Calculations on tetragonal Ca₂MgNAs [P4/mmm, #123] with PBEsol yield a shear modulus (Hill average) of 60.15 GPa, a Young's modulus (Hill average) of 141.3 GPa, an elastic constant C11 of 157.8 GPa, an elastic constant C12 of 17.80 GPa, an elastic constant C13 of 34.52 GPa and an elastic constant C33 of 163.0 GPa.
Calculations on trigonal InGa₃N₃As [P3m1, #156] with PET-OMat-S (machine-learned potential) yield a shear modulus (Hill average) of 52.57 GPa, a Young's modulus (Hill average) of 135.6 GPa, an elastic constant C11 of 169.4 GPa, an elastic constant C12 of 72.58 GPa, an elastic constant C13 of 66.73 GPa and an elastic constant C33 of 218.0 GPa.
With PBEsol, we obtain for trigonal CdHg₅S₂Te₄ [P3m1, #156] a shear modulus (Hill average) of 13.73 GPa, a Young's modulus (Hill average) of 37.39 GPa, an elastic constant C11 of 67.28 GPa, an elastic constant C12 of 34.62 GPa, an elastic constant C13 of 31.15 GPa and an elastic constant C33 of 75.70 GPa.
With PET-OMat-S+D3(BJ) (machine-learned potential), we obtain for monoclinic ordered LuBr₀.₅Cl₀.₅I₂ [Pm, #6] a shear modulus (Hill average) of 8.02 GPa, a Young's modulus (Hill average) of 20.37 GPa, a highest zone-centre vibration of the computed cell of 215.0 cm⁻¹, an energy of mixing from LuBrI2 and LuClI2 in the P21/m structure of 3.417 meV/atom and a Poisson's ratio (Hill average) of 0.269.
Calculations on tetragonal La₂YGe [P4/mmm, #123] with PET-OMAD-S (machine-learned potential) yield a shear modulus (Hill average) of 29.97 GPa, a Young's modulus (Hill average) of 74.54 GPa, an elastic constant C11 of 87.14 GPa, an elastic constant C12 of 15.54 GPa, an elastic constant C13 of 37.17 GPa and an elastic constant C33 of 85.29 GPa.
Calculations on monoclinic Ba₃MgCd₂O₆ [C2, #5] with CAM-B3LYP yield a shear modulus (Hill average) of 29.07 GPa, a Young's modulus (Hill average) of 77.69 GPa, a highest zone-centre vibration of the computed cell of 605.3 cm⁻¹, an energy of mixing from BaMgO2 and BaCdO2 in the P3121 structure of 3.978 meV/atom, a Poisson's ratio (Hill average) of 0.336 and a longitudinal speed of sound in a polycrystal of 4.594 km/s.
With PET-OMat-S (machine-learned potential), we obtain for rhombohedral AgCuAl₂ [R3m, #160] a shear modulus (Hill average) of 25.22 GPa, a Young's modulus (Hill average) of 69.74 GPa, an elastic constant C11 of 128.6 GPa, an elastic constant C12 of 85.20 GPa, an elastic constant C13 of 67.72 GPa and an elastic constant C33 of 200.1 GPa.
Calculations on Cd2Hg2ZnS5 [I-4m2] with Stillinger-Weber (force field) yield a shear modulus (Hill average) of 27.07 GPa, a Young's modulus (Hill average) of 71.78 GPa, an elastic constant C11 of 118.7 GPa, an elastic constant C12 of 38.95 GPa, an elastic constant C13 of 50.87 GPa and an elastic constant C33 of 99.73 GPa.
Calculations on Pt2B [Pnnm] with PET-MAD-S 1.6 (machine-learned potential) yield a shear modulus (Hill average) of 62.03 GPa, a Young's modulus (Hill average) of 169.6 GPa, a highest zone-centre vibration of the computed cell of 574.2 cm⁻¹, a Poisson's ratio (Hill average) of 0.367, a longitudinal speed of sound in a polycrystal of 4.183 km/s and a transverse speed of sound in a polycrystal of 1.916 km/s.
With PET-OMAD-S (machine-learned potential), we obtain for rhombohedral NbV₂C₂ [R3̄m, #166] a shear modulus (Hill average) of 110.2 GPa, a Young's modulus (Hill average) of 285.3 GPa, an elastic constant C11 of 420.8 GPa, an elastic constant C12 of 119.8 GPa, an elastic constant C13 of 147.9 GPa and an elastic constant C33 of 402.3 GPa.
With PET-OMAD-S (machine-learned potential), we obtain for trigonal CaMg₅Sb₄ [P3̄m1, #164] a shear modulus (Hill average) of 22.11 GPa, a Young's modulus (Hill average) of 56.46 GPa, an elastic constant C11 of 75.35 GPa, an elastic constant C12 of 35.43 GPa, an elastic constant C13 of 22.58 GPa and an elastic constant C33 of 70.03 GPa.
With PBEsol, we obtain for InGaN2 [Cm] a shear modulus (Hill average) of 74.16 GPa, a Young's modulus (Hill average) of 192.1 GPa, a highest zone-centre vibration of the computed cell of 636.5 cm⁻¹, an energy of mixing from InN and GaN in the P63mc structure of 54.65 meV/atom, a Poisson's ratio (Hill average) of 0.295 and a Vickers hardness (empirical estimate) of 11.20 GPa.
With PET-OMat-S (machine-learned potential), we obtain for HfZrRuN3 [P3m1] a shear modulus (Hill average) of 133.3 GPa, a Young's modulus (Hill average) of 340.7 GPa, an elastic constant C11 of 464.2 GPa, an elastic constant C12 of 154.0 GPa, an elastic constant C13 of 193.7 GPa and an elastic constant C33 of 313.3 GPa.
Calculations on monoclinic Ag₂HgSnS₂TeSe [Cm, #8] with PBEsol yield a shear modulus (Hill average) of 13.50 GPa, a Young's modulus (Hill average) of 37.27 GPa, a highest zone-centre vibration of the computed cell of 295.4 cm⁻¹, an energy of mixing from Ag2HgSnS2Se2 and Ag2HgSnS2Te2 in the Fmm2 structure of -0.677 meV/atom, a Poisson's ratio (Hill average) of 0.380 and a longitudinal speed of sound in a polycrystal of 3.345 km/s.
With PET-OMat-S (machine-learned potential), we obtain for Ti2CuGe [P4/mmm] a shear modulus (Hill average) of 48.76 GPa, a Young's modulus (Hill average) of 129.4 GPa, an elastic constant C11 of 160.6 GPa, an elastic constant C12 of 89.36 GPa, an elastic constant C13 of 114.0 GPa and an elastic constant C33 of 181.3 GPa.
With PET-OMAD-S (machine-learned potential), we obtain for monoclinic ordered PbZnS₀.₅TeSe₀.₅ [Pm, #6] a shear modulus (Hill average) of 13.06 GPa, a Young's modulus (Hill average) of 34.81 GPa, a Poisson's ratio (Hill average) of 0.333, a longitudinal speed of sound in a polycrystal of 2.765 km/s, a transverse speed of sound in a polycrystal of 1.385 km/s and an elastic Debye temperature of 152.7 K.
With PET-OMAD-S (machine-learned potential), we obtain for orthorhombic Cs₂PdSe₂ [Immm, #71] a shear modulus (Hill average) of 12.39 GPa, a Young's modulus (Hill average) of 32.31 GPa, a Poisson's ratio (Hill average) of 0.304, a longitudinal speed of sound in a polycrystal of 2.788 km/s, a transverse speed of sound in a polycrystal of 1.480 km/s and an elastic Debye temperature of 156.5 K.
Calculations on Lu2Sc4TaO12 [P1] with MACE-MPA-0 (machine-learned potential) yield a shear modulus (Hill average) of 69.38 GPa, a Young's modulus (Hill average) of 181.3 GPa, a highest zone-centre vibration of the computed cell of 738.1 cm⁻¹, an energy of mixing from Sc6TaO12 and Lu6TaO12 in the R-3 structure of -0.615 meV/atom, a Poisson's ratio (Hill average) of 0.306 and a longitudinal speed of sound in a polycrystal of 6.197 km/s.
Calculations on tetragonal Mg₂SiTe₄ [I4̄2m, #121] with PET-MAD-S 1.6 (machine-learned potential) yield a shear modulus (Hill average) of 10.76 GPa, a Young's modulus (Hill average) of 28.12 GPa, an elastic constant C11 of 38.93 GPa, an elastic constant C12 of 12.00 GPa, an elastic constant C13 of 21.57 GPa and an elastic constant C33 of 29.95 GPa.
Calculations on tetragonal W₂Cu₃Zn [P4/mmm, #123] with PET-OMat-S (machine-learned potential) yield a shear modulus (Hill average) of 66.95 GPa, a Young's modulus (Hill average) of 178.2 GPa, an elastic constant C11 of 288.9 GPa, an elastic constant C12 of 117.8 GPa, an elastic constant C13 of 151.9 GPa and an elastic constant C33 of 185.8 GPa.
Calculations on tetragonal ordered AlP₀.₂Sb₀.₈ [I4̄, #82] with PET-OMat-S+D3(BJ) (machine-learned potential) yield a shear modulus (Hill average) of 32.00 GPa, a Young's modulus (Hill average) of 81.53 GPa, an elastic constant C11 of 95.50 GPa, an elastic constant C12 of 38.41 GPa, an elastic constant C13 of 46.02 GPa and an elastic constant C33 of 88.76 GPa.
With GFN1-xTB (tight binding), we obtain for HfSi3C4 [P-4m2] (remark: doubtful: the cell is unstable against strain in DFT) a shear modulus (Hill average) of 53.73 GPa, a Young's modulus (Hill average) of 145.5 GPa, an elastic constant C11 of 335.0 GPa, an elastic constant C12 of 59.67 GPa, an elastic constant C13 of 118.5 GPa and an elastic constant C33 of 239.0 GPa.
Calculations on orthorhombic ZnP₂ [Pna2₁, #33] with SevenNet-0 (machine-learned potential) yield a shear modulus (Hill average) of 14.04 GPa, a Young's modulus (Hill average) of 38.31 GPa, a highest zone-centre vibration of the computed cell of 349.8 cm⁻¹, a Poisson's ratio (Hill average) of 0.364, a longitudinal speed of sound in a polycrystal of 4.336 km/s and a transverse speed of sound in a polycrystal of 2.005 km/s. In the lab, ZnP2 (P41212) shows a shear modulus of 39.3 GPa (single crystal, ultrasonic velocities).
With PBEsol, we obtain for Na2H2S [C2/c] a shear modulus (Hill average) of 14.26 GPa, a Young's modulus (Hill average) of 36.78 GPa, a Poisson's ratio (Hill average) of 0.290, a longitudinal speed of sound in a polycrystal of 5.106 km/s and a transverse speed of sound in a polycrystal of 2.778 km/s.